Crystal & Symmetry & Case & Method & Remark & Result & measured \\
\hline
monoclinic HfO$_2$ & - & strained +1.8% in shear between [001] and [010] & PBE0@PBE & - & calculated E$_g$ (direct) 6.676 eV & unstrained HfO2 (monoclinic, P21/c): smallest direct gap = 5.61 eV (powder, 300 K, diffuse reflectance) \\
PdSe2 & Pa-3 & - & WC & - & N(E) within ~0.4 eV of E$_F$ 0.556 states/eV per atom & - \\
BiSbSeTe$_2$ & Pm, No. 6 & strained +3% in shear between [010] and [100] & PET-OMAD-S+D3(BJ) (machine-learned potential) & - & strain energy 1.890 meV atom⁻¹; shear stress τ 0.693 GPa & - \\
Ga2PAs & R3m & - & PET-OMat-S+D3(BJ) (machine-learned potential) & - & cell volume per atom 21.5 A^3/atom & - \\
ordered Sn$_{0.4}$Ge$_{0.2}$Si$_{0.4}$ & Imm2, No. 44 & uniaxial strain ε = -1.2% along [100] & PET-OMAD-S (machine-learned potential) & - & cell volume per atom 25.7 A^3/atom & - \\
Sr$_3$CuFe$_2$O$_6$ & P4/mmm, No. 123 & -1.6% equibiaxial strain in (001) & PBEsol & - & magnetic moment per atom 0.45 μ_B/atom & - \\
PtPd$_4$CoSi$_3$ & Pm, No. 6 & strained +2.25% in shear between [001] and [010] & PBEsol & - & calculated bandgap 0.00 eV & - \\
NaLiTa2O6 & R3 & - & PBE0@PBE & - & calculated E$_g$ (direct) 5.875 eV & - \\
SrNbO$_2$Te & P4/mmm, No. 123 & - & MACE-MPA-0 (machine-learned potential) & - & modulus of rigidity (Hill average) 37.02 GPa; VRH Young's modulus 97.61 GPa; C$_{11}$ 212.9 GPa; C$_{12}$ 121.7 GPa; C$_{13}$ 20.02 GPa; C$_{33}$ 126.3 GPa & - \\
ordered Sn$_{0.25}$Ge$_{0.625}$Si$_{0.125}$ & R3m, No. 160 & - & PBEsol & - & a-axis length 4.114 Å; lattice parameter c 41.26 Å; mass per unit volume 5.178 g/cm³; average nearest-neighbor distance 2.510 Å; minimum first-shell distance around Sn 2.581 Å; longest Sn bond length in the first coordination shell 2.719 Å & - \\
WC-type TaN & - & - & SCAN & - & cell volume per atom 10.7 A^3/atom & volume = 10.78 Å³/atom (diffraction) \\
TaSe2 & - & sheet, +1.5% uniaxial strain along a shortest lattice vector, other dimensions held & r2SCAN & without LO-TO splitting & highest Γ-point phonon frequency 256 1/cm & - \\
Mg$_2$AuIn & Pmm2, No. 25 & -1% equibiaxial strain in (010) & PET-OMat-S (machine-learned potential) & - & cell volume per atom 20.7 A^3/atom & - \\
LaCuSbO & P4/nmm, No. 129 & - & MACE-MPA-0 (machine-learned potential) & - & cell volume per atom 20.5 A^3/atom & - \\
Ti$_2$GeO$_6$ & C222, No. 21 & uniaxial strain ε = +2.4% along [100] & HSEsol & - & calculated bandgap 5.39 eV & - \\
CuS & P42/mmc & +1% biaxial strain in the (001) plane & PBEsol+D3(BJ) & - & N(E) within ~0.2 eV of E$_F$ 0.379 states/eV per atom; avg. Fermi velocity v$_F$ 6.451 10⁵ m/s & - \\
Zr$_3$Ge$_3$N$_8$ & C2, No. 5 & -1% equibiaxial strain in (100) & PBEsol & - & cell volume per atom 12.5 A^3/atom & - \\
LiCuBr$_2$ & - & nanosheet, uniaxial strain ε$_{yy}$ = -1%, y in-plane and ⊥ shortest lattice vector & PBE & - & strain energy 0.259 meV atom⁻¹; in-plane uniaxial stress (+ tensile, − compressive) -0.162 N/m & - \\
Th$_2$BiN$_2$ & I4/mmm, No. 139 & at 1 gigapascals & PBEsol & - & lowest zone-center optical phonon frequency (negative if imaginary) 59.31 1/cm & - \\
ZrWO2 & P-6 & at 2 GPa & PBE & - & volumetric strain -0.917 % & - \\
CaH$_4$ZnO$_4$ & - & nanosheet & HSE03 & - & E$_{vac}$ − E$_{CBM}$ 1.34 eV & - \\
GeHfSiO6 & P1 & - & PBE & doubtful: it includes the strain energy of another functional's geometry & heat of formation -2.48 eV/atom & - \\
HgZnSTe & R3m, No. 160 & at 8 gigapascals & PBE & - & lowest zone-center optical phonon frequency (negative if imaginary) 20.59 1/cm & - \\
ordered SnS$_{0.5}$Se$_{1.5}$ & P$\bar{3}$m1, No. 164 & - & PBE+D3(BJ) & - & mass per unit volume 5.933 g/cm³; average nearest-neighbor distance 2.762 Å; a-axis length 3.781 Å; lattice parameter c 22.89 Å; avg. NN distance at the Sn site (6 neighbors) 2.778 Å & - \\